Calculated properties

PBEsol predicts that CMgN2 in R-3m (biaxially strained by +1.2% in the (0001) plane) has an incompressibility of 95 GPa.
PET-OMAD-S (machine-learned potential) predicts that CaLa3 in Pm-3m has an incompressibility of 23 GPa.
r2SCAN predicts that NiPdSi4 in P4/mmm has an incompressibility of 149 GPa.
PBEsol gives AgCu2Ni in P4/mmm an incompressibility of 164 GPa.
PET-OMAD-S (machine-learned potential) predicts that AlB2-type B2Sc (at p = 15 GPa) has an incompressibility of 234 GPa. When B2Sc (P6/mmm) is measured, the bulk modulus is 196 GPa (powder, high-pressure X-ray diffraction).
PBEsol predicts that CaF6Si in Fm-3m has an incompressibility of 69 GPa.
PBEsol gives LuHf2B6 in R-3m an incompressibility of 240 GPa.
PBEsol gives zinc-blende CdTe in F-43m (+1% biaxial strain in the (001) plane) an incompressibility of 40 GPa. Experimentally, CdTe (zincblende, F-43m) has a bulk modulus of 42 GPa (powder, high-pressure XRD).
PET-OMAD-S (machine-learned potential) gives AlO3Y in P3m1 an incompressibility of 81 GPa. As measured, AlO3Y (Pnma) has a bulk modulus of 192 GPa (isothermal equation of state from diffraction to 8.8 GPa).
LDA predicts that CoCuAl2 in Fm-3m has an incompressibility of 175 GPa.
PET-OMat-S (machine-learned potential) gives Al2C2TiW3 in P3m1 an incompressibility of 184 GPa.
PBEsol gives SrCaGa8 in Cmmm an incompressibility of 59 GPa.